Calculated properties

Compound & Symmetry & System & Functional & Remark & Result & experiment \\
\hline
InGaAlN3 & P3m1 & +1.5% biaxial strain in the (11-20) plane, other dimensions held & DFT (PBE) & - & energy relative to the unstrained cell 6.785 meV/atom; mean in-plane stress, positive in tension 6.930 GPa & - \\
hafnium vanadium carbide (Hf2VC3) & No. 164 & - & revPBE & doubtful: it includes the strain energy of another functional's geometry & energy of formation -0.76 eV per atom & - \\
wurtzite SZn & - & -1.2% isotropic strain within the (0001) plane & Stillinger-Weber (force field) & - & volume 19.6 Å³ per atom & unstrained SZn (P63mc): volume 19.81 Å³/atom (diffraction) \\
O6SeSr2Te & No. 6 & - & SevenNet-l3i5 (machine-learned potential) & - & volume 16.6 Å³ per atom & - \\
ordered GaP0.5As0.5 & No. 156 & at the lattice parameters of Al2PAs & GFN1-xTB (tight binding) & - & elastic constant C44 29.61 GPa; Poisson's ratio (Hill average) 0.321; longitudinal speed of sound in a polycrystal 5.464 km/s; transverse speed of sound in a polycrystal 2.803 km/s; elastic Debye temperature 336.4 K & - \\
GaGe2InTe5 & No. 156 & +1.5% isotropic strain within the (0001) plane & rev-vdW-DF2 & - & energy relative to the unstrained cell 2.566 meV/atom; mean in-plane stress, positive in tension 0.980 GPa & - \\
GeO8Si2Sn & No. 71 & - & PBE+U & - & theoretical smallest direct gap 1.639 eV & - \\
Ca2ZrVS6 & P-3m1 & - & SevenNet-l3i5 (machine-learned potential) & without LO-TO splitting & top optical phonon 390 cm⁻¹ & - \\
intermetallic MnCu5 & No. 10 & - & r2SCAN+rVV10 & - & net moment 0.68 μB per atom & - \\
sodium lanthanum hafnium oxide (NaLaHf2O6) & No. 38 & - & DFT (PBE) & without LO-TO splitting & top optical phonon 772 cm⁻¹ & - \\
scandium indium nitride (Sc5InN6) & No. 65 & - & LAK & - & mean electron mass 0.33 electron masses & - \\
ReSSe & R3m & - & rev-vdW-DF2 & - & volume 18.7 Å³ per atom & - \\
intermetallic TmFe2In & No. 225 & - & MACE-MPA-0 (machine-learned potential) & - & shear modulus (Hill average) 26.23 GPa; Young's modulus (Hill average) 70.77 GPa; elastic constant C11 104.9 GPa; elastic constant C12 64.76 GPa; elastic constant C44 31.36 GPa; Poisson's ratio (Hill average) 0.349 & - \\
tantalum niobium nitride (Ta2NbN3) & No. 174 & - & MACE-MPA-0 (machine-learned potential) & - & lowest optical phonon at the zone centre (negative if imaginary) 80.83 cm⁻¹ & - \\
B20 CoSi & - & - & PET-OMat-S+D3(BJ) (machine-learned potential) & - & volume 10.5 Å³ per atom & - \\
K2ZnHgBr6 & P4/mmm & at 4.5 GPa & DFT (PBEsol) & - & lattice constant a 5.159 Å; lattice constant c 10.30 Å; density 4.988 g/cm³; mean distance to the nearest neighbour 2.717 Å; mean distance from the Zn site to its 6 nearest neighbours 2.528 Å & - \\
nickel cobalt boride (NiCoB2) & No. 11 & - & DFT (PBEsol) & - & mean distance from the Ni site to its 7 nearest neighbours 2.138 Å & - \\
AgCl6InRb2 double perovskite & No. 225 & -0.5% isotropic strain within the (001) plane & PET-OMat-S+D3(BJ) (machine-learned potential) & - & volume 28.0 Å³ per atom & - \\
ε-FeSi & P213 & - & DFT (PBE) & without LO-TO splitting & top optical phonon 466 cm⁻¹ & highest zone-centre phonon 466 cm⁻¹ (cubic, single crystal, 20 K, infrared reflectivity with Kramers-Kronig analysis) \\
chromium nitride (CrN) & No. 194 & - & AM05 & - & theoretical band gap 0.00 eV & - \\
CoOPtSe & No. 160 & +1.6% isotropic strain within the (0001) plane & PET-OMat-S (machine-learned potential) & - & volume 15.5 Å³ per atom & - \\
lead titanium oxide (PbTiO3) & No. 38 & -1% isotropic strain within the (100) plane & DFT (PBE) & - & energy relative to the unstrained cell 0.964 meV/atom; mean in-plane stress, positive in tension -1.126 GPa & - \\
zinc-blende AlP & F-43m & at 6 GPa & GFN1-xTB (tight binding) & - & volume 20.0 Å³ per atom & - \\
ScAl2N3 & P63mc & on the lattice of GaAl2N3 & DFT (PBEsol) & - & mean distance to the nearest neighbour 1.878 Å; mean distance from the Sc site to its 4 nearest neighbours 1.991 Å & - \\